DFT results

Within DFT-HSE06, the sodium bismuth telluride NaBiTe2 [R-3m] is found to have a theoretical band gap of 1.59 eV.
MnGe2Te4 [R-3m] was studied in DFT-r2SCAN, where its theoretical band gap equals 0.00 eV.
A-site-ordered perovskite LaMn3Cr4O12 was studied in DFT-HSE06, where its theoretical band gap equals 3.37 eV.
Within DFT-r2SCAN, barium ditelluride [I4/mcm] is found to have a theoretical band gap of 0.77 eV.
strontium gallate [P21/c] was studied in r2SCANh, where its theoretical band gap equals 4.75 eV. As measured, SrGa2O4 (phase not stated) has an optical gap of 4.7 eV (optical absorption).
In2O(PO4) [P-1] was studied in DD-r2SCANH with spin-orbit coupling, where its theoretical band gap equals 4.38 eV.
Ga2SiTe [I-42d] was studied in DFT-HSE06, where its theoretical band gap equals 1.44 eV.
the lithium strontium antimonide LiSrSb [Pnma] was studied in DFT-HSE06, where its theoretical band gap equals 1.21 eV.
Within DFT-HSE06, Al2BiP [I-42d] is found to have a theoretical band gap of 1.45 eV.
Within DFT-HSE06, Ba2TeF2 [I4/mmm] is found to have a theoretical band gap of 3.20 eV.
Within DFT-HSE06, K3Nd(PO4)2 [P21/m] (remark: 4f levels left out) is found to have a theoretical band gap of 6.76 eV.
Within DD-r2SCANH with spin-orbit coupling, NaY(SeO3)2 [Pna21] is found to have a theoretical band gap of 7.14 eV.
Na2Si2S5 [Cmcm] was studied in r2SCAN+rVV10, where its theoretical band gap equals 3.85 eV.
Within DFT-HSE06, langasite-type Ba3Zn3(TeO6)(PO4)2 is found to have a theoretical band gap of 5.05 eV.
Rb2Hg(TeO3)2 [C2/m] was studied in DFT-HSE06, where its theoretical band gap equals 4.25 eV.
Within DFT-HSE06, InAsSe [C2/m] is found to have a theoretical band gap of 0.77 eV.
Within DD-r2SCANH with spin-orbit coupling, the cesium zinc phosphide CsZnP [P63/mmc] is found to have a theoretical band gap of 1.31 eV.
LiRhGeO4 [Imma] was studied in DFT-HSE06, where its theoretical band gap equals 3.75 eV.
Ti2(PO4)2(SO4) [Pc] was studied in DFT-HSE06, where its theoretical band gap equals 4.57 eV.
Within DFT-HSE06, CuInTeS [Cc] is found to have a theoretical band gap of 1.11 eV.
GeIBr [P-3m1] was studied in HSE06+D3, where its theoretical band gap equals 2.80 eV.
chalcopyrite-type zinc tin antimonide was studied in DFT-HSE06, where its theoretical band gap equals 0.48 eV. Experimentally, it has a band gap of 0.4 eV.
Within r2SCANh, Ca3In2Ge3O12 [Ia-3d] is found to have a theoretical band gap of 4.48 eV.
Within r2SCANh, strontium oxide [P63/mmc] is found to have a theoretical band gap of 3.78 eV. As measured, SrO (Fm-3m) has a band gap of 5.8 eV.
Ta2W5 [I4/mmm] was studied in DFT-r2SCAN, where its theoretical band gap equals 0.00 eV.
Within G0W0 with spin-orbit coupling, HgGa4As4Se [Cm] is found to have a theoretical band gap of 0.86 eV.
the uranium titanium niobium oxide UTiNb2O10 [Fddd] was studied in DD-r2SCANH with spin-orbit coupling, where its theoretical band gap equals 4.43 eV.
the titanium tin oxide Ti2SnO6 [P-421m] was studied in r2SCANh, where its theoretical band gap equals 3.30 eV.
the potassium copper chloride K2CuCl5 [I4mm] was studied in DFT-HSE06, where its theoretical band gap equals 1.10 eV.
orthorhombic Ag2SO4 [Fddd] was studied in an optimally tuned hybrid with spin-orbit coupling, where its theoretical band gap equals 4.97 eV. Experimentally, it has an optical gap of 3.86 eV (at room temperature, by diffuse reflectance, on a polycrystalline sample).
Within DFT-HSE06, spinel ZnSc2Se4 is found to have a theoretical band gap of 0.99 eV. Measurements on it find a band gap of 1.33 eV (powder, band-to-band photoluminescence peak).
Within HSEsol, the silver mercury tin telluride Ag2HgSnTe4 [I-4] is found to have a theoretical band gap of 0.49 eV.